Computed values

Within PBEsol+SOC, hexagonal Mg4As2Te in P-6m2, #187 (lattice parameters set to Mg4As2Se values) is found to have a calculated lowest direct bandgap of 0.948 eV. Within GW (G₀W₀@PBE), trigonal Cu2GaAlO4 (copper gallium aluminum oxide) in P-3m1, #164 (under biaxial strain of +1% in the (0001) plane) is found to have a calculated lowest direct bandgap of 3.253 eV. orthorhombic BaPbTi2O6 (barium lead titanium oxide) in Amm2, #38 was studied in GW (G₀W₀@PBE), where its calculated lowest direct bandgap equals 4.143 eV. cubic K2AgGaF6 (potassium silver gallium fluoride) in Fm-3m, #225 (lattice parameters set to K2AgInF6 values) was studied in PBE+D3, where its calculated lowest direct bandgap equals 2.342 eV. Ba2LaTaO6 in R-3 was studied in PBE0@PBE, where its calculated lowest direct bandgap equals 6.240 eV. monoclinic SiGe5N8 in Pm, #6 was studied in revTPSS, where its calculated lowest direct bandgap equals 2.634 eV. K2TaNbO6 in P4/mmm was studied in GW (G₀W₀@PBE), where its calculated lowest direct bandgap equals 2.950 eV. Within GGA-PBEsol, cubic BST 50/50 (BaSrTi2O6) in Fm-3m, #225 is found to have a calculated lowest direct bandgap of 1.833 eV. In experiments on BaSrTi2O6 (alloy, Pm-3m), the smallest direct gap is 3.96 eV (film, optical transmittance). cubic Sr2CaMoO6 (strontium calcium molybdenum oxide) in Fm-3m, #225 (at a pressure of 4.5 GPa) was studied in GGA-PBE, where its calculated lowest direct bandgap equals 2.169 eV. Experimentally, Sr2CaMoO6 (P21/c) at ambient pressure has an optical gap of 2.7 eV (at room temperature, from the onset of optical absorption). rhombohedral InGaSSe in R3m, #160 (under biaxial strain of +0.8% in the (0001) plane) was studied in PBE+D3(BJ), where its calculated lowest direct bandgap equals 0.602 eV. rhombohedral La2PbHfO6 (lanthanum lead hafnium oxide) in R-3, #148 (at a pressure of 8 GPa) was studied in HSEsol, where its calculated lowest direct bandgap equals 3.335 eV. orthorhombic BaTeSe in Fmmm, #69 (under biaxial strain of -0.5% in the (010) plane) was studied in GGA-PBEsol, where its calculated lowest direct bandgap equals 1.029 eV. Within HSE06@PBE, cubic GeSnO3 in Pm-3m, #221 is found to have a calculated lowest direct bandgap of 3.694 eV. monoclinic zirconium oxide (uniaxially strained by +2% along [001]) was studied in HSE06@PBE, where its calculated lowest direct bandgap equals 5.664 eV. In experiments on unstrained ZrO2 (monoclinic, P21/c), the smallest direct gap is 5.3 eV (electron energy loss spectroscopy). monoclinic HfWO5 (hafnium tungsten oxide) in Pm, #6 (+3.6% [010]/[001] shear strain) was studied in HSE06@PBE, where its calculated lowest direct bandgap equals 3.499 eV. Within r²SCAN, cubic dipotassium sodium aluminum hexafluoride (K2NaAlF6) in Fm-3m, #225 (under biaxial strain of +1% in the (110) plane) is found to have a calculated lowest direct bandgap of 8.010 eV.